formula	space group	case	functional	remark	result	experiment
NbTiGeSi3	C2	-	DFT-PBEsol	-	formation energy -0.60 eV/atom	-
B2 CoAl	Pm-3m	(110) surface, 6.0 Å film	DFT-PBE	-	density of states within about 0.2 eV of the Fermi level 0.885 states/eV per atom	-
W	-	slab cut parallel to the (110) plane, about 9 Å thick	LDA+SOC	-	calculated band gap 0.00 eV	-
Sn	P63/mmc	-	DFT-PBE	-	volume 37.2 Å³/atom	Sn (I41/amd): volume = 27.05 Å³/atom (diffraction)
Al2B3P5	Cm	(010) surface, 6.8 Å film	DFT-PBEsol	-	ionization potential 5.49 eV	-
ordered Sn0.5Si0.5O2	Immm	-	rigid-ion Morse (force field)	-	volume 10.2 Å³/atom	-
VCsBr3	P6_3/mmc	-	DFT-PBEsol	not the ground state	magnetic moment 0.60 μB/atom	-
alpha-Tl(0001) surface	-	8.3 Å film	DFT-PBE	-	mean distance to the nearest neighbour 3.481 Å; distance between the film's outermost nuclei 5.569 Å; shortest distance between two atoms 3.481 Å	-
beta-CuCl(10-10) surface	-	6.6 Å film	DFT-PBE	-	ionization potential 5.17 eV	-
BiInIr(110) surface	F-43m	11.4 Å film	PW91	doubtful: it includes the strain energy of another functional's geometry	surface energy 0.67 J/m2	-
rock-salt RbBr(110) surface	Fm-3m	4.8 Å film	DFT (r2SCAN)	-	ionization potential 5.98 eV	-
CrGaO3	R3c	Ge substituting for Ga, 25% Ge	hybrid DFT (HSE06)	-	calculated widest gap near the Fermi level 3.866 eV; calculated gap between filled and empty levels 0.000 eV; net spin moment of the cell 12.92 μB; largest spin moment on one atom 3.242 μB	-
HgSO4	Pmn21	sheet, 1 layer	PBE+D3(BJ)	-	electron affinity 5.08 eV	-
AuCoSi2	Pmc2_1	-	DFT (LDA)	doubtful: it includes the strain energy of another functional's geometry	formation energy -0.32 eV/atom	-
WNbS3Se	P3m1	-	GFN1-xTB (tight binding)	-	density of states within about 0.4 eV of the Fermi level 0.534 states/eV per atom	-
TaMoS2Te2	P-6m2	-	PBE+D3(BJ)	-	lattice constant a 3.281 Å; lattice constant c 13.26 Å	-
Al3NO3	R-3m	-	DFT-PBEsol	-	calculated widest gap near the Fermi level 3.924 eV; calculated gap between filled and empty levels 3.924 eV	-
Al5Zn2(100) surface	C2/m	9.4 Å film	rSCAN	doubtful: it includes the strain energy of another functional's geometry	surface energy 0.87 J/m2	-
kesterite-type SnZnCu2S4	-	Au_Zn center, 1 in 4	DFT-PBEsol	-	lattice constant a 5.382 Å; lattice constant c 10.86 Å; mean distance from the doped site to its 4 nearest neighbours 2.446 Å; change in volume per atom 0.843 %	-
rutile TiO2	P42/mnm	F substituting for O, 1 in 16	hybrid DFT (HSE06)	doubtful	net spin moment of the cell 0.000 μB; largest spin moment on one atom 0.000 μB	-
hcp Hf	P6_3/mmc	-	DFT-PBE	-	volume 22.8 Å³/atom	volume = 22.35 Å³/atom (diffraction)
InGaBi2	R-3m	(11-20) surface, 8.5 Å film	DFT-PBE	-	work function 4.18 eV	-
ordered Hf0.5Zr0.5O2	P-4m2	V_Zr^0 center, 24-atom cell	DFT-PBE	-	net spin moment of the cell 4 μB; largest spin moment on one atom 0.749 μB	-
C49-TiSi2(100) surface	-	8.9 Å film	RPBE	-	calculated band gap 0.00 eV	bulk TiSi2 (C49, Cmcm): band gap = 0 eV (metallic, no gap)
InSe	-	sheet	DFT (r2SCAN)	-	lattice constant a 4.036 Å; height between the outermost atoms 5.323 Å	-
NbS2	-	Cl substituting for S in a sheet, 1 in 24	DFT-PBEsol	-	density of states within about 0.4 eV of the Fermi level 0.435 states/eV per atom	-
CoTi	R-3m	-	DFT-PBE	-	calculated band gap 0.00 eV	CoTi (Pm-3m): band gap = 0 eV (a metal, no gap)
NiSO	R3m	two-dimensional structure, 1 layer	rev-vdW-DF2	-	formation energy -0.41 eV/atom	-
CuCo(11-20) surface	P-6m2	7.4 Å film	DFT-PBEsol	-	density of states within about 0.2 eV of the Fermi level 1.112 states/eV per atom; spin polarisation near the Fermi level -74.12 %; largest spin moment on one atom 1.787 μB	-
HfTiSe2Te2	Pm	Cl substituting for Te (next to 1 Hf and 2 Ti), 1 in 8	rev-vdW-DF2	-	substitution energy -1.39 eV	-
Mn2CoFe(110) surface	F-43m	4.0 Å film	DFT-PBEsol	doubtful: it includes the strain energy of another functional's geometry	surface energy 2.74 J/m2	-
cubic Laves phase Co2Hf	-	-	DFT-PBE	-	lattice constant a 6.867 Å	a = 6.898 Å (diffraction)